We ran r2SCAN on an As_Ge center in ThRu2Ge2 (I4/mmm, No. 139) (1 in 10) and found that its DOS within ~0.4 eV of EF is 0.423 states/eV per atom.
We ran PBE on a (010)-oriented surface of W5Mo (Cmmm, No. 65) (4.5 Å film) and found that its ⟨dNN⟩ is 2.615 angstrom, its extent of the slab's atomic coordinates along the surface normal is 2.155 angstrom and its minimum interatomic distance is 2.547 angstrom.
We ran PBEsol on a (10-10)-oriented surface of Mg2CdZn3O6 (P31m, No. 157) (5.0 Å film) and found that its electron affinity is 4.0 eV.
We ran PBEsol on ReWMo2O12 (I4mm, No. 107) and found that its E_form is -2.0 eV per atom.
When H substituting for O in KBe2BO3F2 (R32) (1 in 12) is calculated with TPSS, the computed largest gap near EF is 5.002 eV and the computed gap between the highest occupied and lowest unoccupied levels is 1.252 eV. Measurements on undoped KBe2BO3F2 (R32) find an optical gap of 8.43 eV (UV absorption edge).
When a (11-20)-oriented surface of ordered Na1.5Li1.5Sb (P3m1, No. 156) (5.1 Å film) is calculated with PBE, the ionization potential is 2.5 eV.
When a (11-20)-oriented surface of CuZn (R-3m, No. 166) (7.8 Å film) is calculated with PBEsol, the vacuum work function is 3.9 eV.
When a (010)-oriented surface of ordered MgSe0.75Te0.25 (Cm, No. 8) (10.7 Å film) is calculated with LDA, the computed bandgap energy is 2.4 eV.
We ran LDA on a freestanding sheet of TaMoS4 (remark: doubtful: it includes the strain energy of another functional's geometry) and found that its alloy formation energy referenced to the corresponding MoS2 and TaS2 sheets is 22.39 meV/atom.
When a (100)-oriented surface of InGa2As3 (Imm2, No. 44) (6.1 Å film) is calculated with r2SCAN+D3(BJ)-ATM, the ionization potential is 5.2 eV.
When a Fe_Se[0] center in Fe2Se3O9 (P63/m, No. 176) (28-atom cell) is calculated with HSE06 (remark: not the ground state), the computed largest gap near EF is 2.604 eV, the computed gap between the highest occupied and lowest unoccupied levels is 2.604 eV, the total spin moment per cell is 22 μB and the max. atomic spin moment ms is 4.228 μB.
When a sheet of Sn2Te3Se is calculated with r2SCAN+D3(BJ), the DOS within ~0.4 eV of EF is 0.265 states/eV per atom.